DFT results

According to TM, åkermanite (Ca$_{2}$MgSi$_{2}$O$_{7}$) has a volume of 12.7 Å³/atom. In experiments on it, the volume is 12.93 Å³/atom (diffraction).